Simulation summary

DFT (PBEsol) gives TiSi3O8 in P3 (using the GeSi3O8 cell parameters) (remark: doubtful) a ⟨d⟩ from the Ti site to its 4 NNs of 1.795 Å. DFT (PBEsol) gives Sn2Mn3V3 in Pm (at p = 2.5 GPa) a D(E) averaged from about 0.2 eV below to about 0.2 eV above E_F of 0.806 states/eV per atom, a spin polarisation near the Fermi level of 5.32 % and a maximum spin magnetic moment on a single atom of 1.542 Bohr magnetons. DFT (PBEsol) predicts that Pt2Ir2SiGe3 in Pm has a volume per atom of 15.5 Å3/atom. MACE-MPA-0+D3(BJ) (machine-learned potential) gives BaAl2PbO6 in I-42m a formation energy from the elements of -2.44 eV/atom. PET-OMat-S (machine-learned potential) gives beta-MnO2 (at p = 5 GPa) a volume per atom of 9.5 Å3/atom. In experiments on MnO2 (P42/mnm) at ambient pressure, the volume is 9.21 Å³/atom (diffraction). DFT (PBE) gives wurtzite GaAs in P6_3mc a bulk elastic modulus of 62 GPa. In experiments on GaAs (F-43m), the bulk modulus is 75.3 GPa (293 K). WC predicts that Ti2CaBaO6 in P4mm (remark: doubtful: it relaxed to a cell whose proportions differ from the given one's by over 8%) has a volume per atom of 12.1 Å3/atom. r2SCAN meta-GGA predicts that cubic ZrO2 (at p = 6 GPa) has a volume per atom of 10.8 Å3/atom. In experiments on ZrO2 (Fm-3m) at ambient pressure, the volume is 11.34 Å³/atom (diffraction).